Simulation summary

GAM predicts that Na2Pb2S3 in C2/m, no. 12 has a V/N of 30.6 A^3/atom.

DFT-r2SCAN predicts that ScAu2AgGa2 in P-3m1, no. 164 has a V/N of 17.7 A^3/atom.

HSEsol predicts that Ba2IrBiO6 in P-1, no. 2 (remark: doubtful) has a V/N of 14.8 A^3/atom.

rigid-ion Morse (force field) predicts that CoSnO3 in R-3 has a V/N of 11.5 A^3/atom.

DFT-PBEsol predicts that NaLiPb2S3 in Cm, no. 8 has a V/N of 25.5 A^3/atom.

EAM (force field) predicts that AuCu in I41/amd, no. 141 has a V/N of 14.1 A^3/atom. Experimentally, AuCu (P4/mmm) has a volume of 14.39 Å³/atom (diffraction).

DFT-PBEsol gives PbGeN6Br2 in Pm a V/N of 17.3 A^3/atom.

DFT-PBEsol gives Rb2MnHgCl6 in Fm-3m, no. 225 (remark: not the ground state) a V/N of 26.6 A^3/atom.